{"compound": "Sr₂Hg₂U₃O₁₂", "space_group": "P3̄m1", "method": "DFT (r2SCAN)", "computed energy gap [eV]": 1.72}
{"compound": "Pd3Hg2S2", "space_group": "R-3m", "method": "DFT (PBEsol)", "electrical resistivity at 300 K [micro-ohm cm]": 23.9}
{"compound": "NaIBr₂", "space_group": "R3̄m", "method": "r2SCANh", "cell volume per atom [Å^3/atom]": 37.1}
{"compound": "Cs2KNaTe2", "space_group": "Cmcm", "method": "hybrid DFT (HSE06)", "computed smallest valence-to-conduction band separation at the same k-point [eV]": 2.54}
{"compound": "KSn₂Br₅", "space_group": "I4/mcm", "method": "r2SCAN+rVV10 with independent particles and HSE06's gap, at long wavelengths", "long-wavelength birefringence in the independent-particle approximation": 0.080, "long-wavelength refractive index (IPA)": 2.24}
{"compound": "Na₂AuBi", "space_group": "Cmcm", "method": "r2SCAN, Reuss's bound at 300 K", "r2SCAN Reuss-averaged bulk modulus at 300 K [GPa]": 22}
{"compound": "calcium pyroniobate", "space_group": "Cc", "method": "hybrid DFT (HSE06)", "heat of formation [eV/atom]": -2.99, "measured": "Ca2Nb2O7 (P21): formation enthalpy -3346 kJ/mol (298.15 K)"}
{"compound": "Zr6RuBiSe", "space_group": "P-6", "method": "r2SCAN with the coupling to phonons", "r2SCAN Sommerfeld coefficient [mJ/(mol K²)]": 24.15}
{"compound": "SrMgBiH", "space_group": "P3̄m1", "method": "DFT (PBEsol)", "cell volume per atom [Å^3/atom]": 24.7}
{"compound": "Hg₂SbF₇", "space_group": "C2/m", "method": "hybrid DFT (HSE06)", "computed smallest valence-to-conduction band separation at the same k-point [eV]": 4.10}
{"compound": "Na2HgO2", "space_group": "I4/mmm", "method": "hybrid DFT (HSE06)", "computed energy gap [eV]": 2.96}
{"compound": "NiSi4", "space_group": "P3m1", "method": "DFT (r2SCAN)", "cell volume per atom [Å^3/atom]": 15.9}